Co2Pd2Fe3Mn (space group P4mm, No. 99) | PET-OMat-S (machine-learned potential) | shear modulus (VRH average) 67.95 GPa | Young's modulus (Voigt–Reuss–Hill average) 179.0 GPa | C11 234.7 GPa | C12 96.53 GPa | C13 147.3 GPa | C33 223.1 GPa
zinc-blende InSb | DFT (PBEsol) | shear modulus (VRH average) 20.83 GPa | Young's modulus (Voigt–Reuss–Hill average) 53.84 GPa | C11 61.66 GPa | C12 34.01 GPa | C44 27.42 GPa | ν_VRH 0.292 [experiment: shear modulus 23 GPa (isotropic average), Young's modulus 61.9 GPa (zincblende, isotropic polycrystal average), C11 67.2 GPa (single crystal, 298 K, adiabatic), C12 36.7 GPa (single crystal, 298 K, adiabatic), C44 30.2 GPa (cubic, single crystal, 298 K), Poisson's ratio 0.298 (isotropic average of measured elastic constants)]
MoSiC2 (space group P6_3mc, No. 186), -1% biaxial strain parallel to (0001) | PW91 | DOS near EF (about ±0.2 eV) 0.379 states/eV per atom | E_strain 3.459 meV atom⁻¹ | avg. in-plane stress (+ = tension) -4.624 GPa
Sn2Pb3Si3 (space group P3m1) | r2SCAN meta-GGA | DOS near EF (about ±0.2 eV) 0.124 states/eV per atom
AlGa4InN6 (space group Cm, No. 8), +2% [100] uniaxial strain, lateral dimensions fixed | GFN1-xTB (tight binding) | E_strain 2.681 meV atom⁻¹ | uniaxial stress (+ tensile, − compressive) 3.142 GPa
PbSb2O6 (space group R3, No. 146) | DFT (PBE) | V/N 16.1 A^3/atom [experiment: PbSb2O6 (P-31m): volume 14.54 Å³/atom (diffraction)]
In3AlP4 (space group Cm) | r2SCAN meta-GGA | V/N 24.3 A^3/atom
Hf3Ge2 (space group P4/mbm, No. 127) | PET-OMat-S (machine-learned potential) | ΔHf -0.69 eV/atom
HgBe3S3Se (space group P3m1) | DFT (PBE) (remark: doubtful) | mean clamped-ion dielectric constant 6.500
Pb8S2Se3Te3 (space group Pm, No. 6) | DFT (PBEsol) | computed minimum direct band gap 0.800 eV
Pt3CoGe4 (space group Pm, No. 6), +2.25% biaxial strain parallel to (001) | r2SCAN meta-GGA (remark: doubtful: the average over energy may be far from the value at the Fermi level itself, and can even change the other way) | DOS near EF (about ±0.2 eV) 0.323 states/eV per atom
AgK2SbBr6 (space group Fm-3m, No. 225), at p = 1 GPa | r2SCAN meta-GGA | lattice parameter a 11.00 Å | ρ 3.929 g/cc | average nearest-neighbour interatomic distance 2.970 Å | min. Ag–1NN distance 2.738 Å | maximum distance from Ag to its first-shell neighbors 2.738 Å | volume change -3.426 %
IrTe2 (space group P-3m1, No. 164) | r2SCAN+rVV10 | DOS near EF (about ±0.2 eV) 0.534 states/eV per atom | Fermi-surface average of vF 6.344 10⁵ m/s
Mn2Al4O9 (space group Pbam) | PBE+U | lattice parameter a 7.530 Å | lattice parameter b 7.813 Å | length of lattice vector c 6.235 Å
NiRuSi2 (space group P2_1, No. 4) | DFT (PBEsol) (remark: doubtful) | shear modulus (VRH average) 106.1 GPa | Young's modulus (Voigt–Reuss–Hill average) 276.3 GPa | ν_VRH 0.302 | polycrystalline longitudinal elastic wave velocity vl 7.063 km s⁻¹ | polycrystalline transverse sound velocity 3.763 km s⁻¹ | θD from elastic constants 547.3 K
Na2TeO3 (space group Pma2, No. 28) | DFT (PBEsol) | V/N 15.8 A^3/atom [experiment: Na2TeO3 (P21/c): volume 14.67 Å³/atom (diffraction)]
Zr2LaKO6 (space group P4/mmm, No. 123), with the lattice vectors of KLaTi2O6 | PBEsol+U (remark: without LO-TO splitting) | highest optical phonon frequency at Γ 1013 cm^-1
MoAl3 (space group I4/mmm) | DFT (PBEsol) | C44 96.44 GPa
ZnMgRb2F6 (space group P4/mmm, No. 123), +1.5% biaxial strain in (001), no Poisson relaxation | HSE06@PBE | computed VBM–CBM gap 7.03 eV
SnSiGe2O8 (space group C2/c, No. 15) | DFT (PBE) | V/N 10.0 A^3/atom
SnPbSe2 (space group P4mm, No. 99) | rev-vdW-DF2 (remark: doubtful: the cell is unstable against strain in DFT) | C11 21.46 GPa | C12 76.87 GPa | C13 16.54 GPa | C33 32.67 GPa | C44 2.53 GPa
AlGaY6C2 (space group P4/mmm, No. 123) | r2SCAN meta-GGA (remark: doubtful) | DOS near EF (about ±0.2 eV) 0.137 states/eV per atom
ZrZn3Cs2F12 (space group R-3m, No. 166), +1.2% biaxial strain parallel to (0001) | HSE06 hybrid DFT | computed minimum direct band gap 6.021 eV
Y2PtPdBi2 (space group R3m) | SevenNet-0 (machine-learned potential) | ΔHf -0.99 eV/atom
ordered Sn0.375Ge0.625 (space group Pm, No. 6), -0.5% biaxial strain parallel to (001) | DFT (PBEsol) | V/N 27.1 A^3/atom
Al2Ge2O5 (space group P-3m1, No. 164) | r2SCAN+rVV10 | ΔHf -1.87 eV/atom
La2BiAlO6 (space group R-3) | DFT (PBE) | ρ 7.156 g/cc | average nearest-neighbour interatomic distance 2.084 Å | lattice parameter a 5.958 Å | length of lattice vector c 13.81 Å | mean distance d_avg of the 6 nearest atoms from the Bi site 2.374 Å
BaAl2 (space group Fd-3m) | DFT (PBE) | B0 42 GPa
Ag3AsSe3 (space group R3c, No. 161), -3% biaxial strain parallel to (0001) | HSE06@PBE | computed VBM–CBM gap 1.28 eV
SnGeS3Se (space group P1, No. 1), +3% biaxial strain parallel to (001) | rSCAN | V/N 28.2 A^3/atom
Sn3HfO8 (space group P2/m, No. 10) | PET-OMat-S (machine-learned potential) | V/N 12.7 A^3/atom
NbTiBa2O6 (space group P4/mmm, No. 123) | DFT (PBEsol) | ΔHf -3.10 eV/atom